First-principles data

B3LYP predicts that marcasite FeTe2 (Pnnm) has a mean atomic volume of 23 Å³ per atom. As measured, it has a volume of 21.44 Å³/atom (diffraction).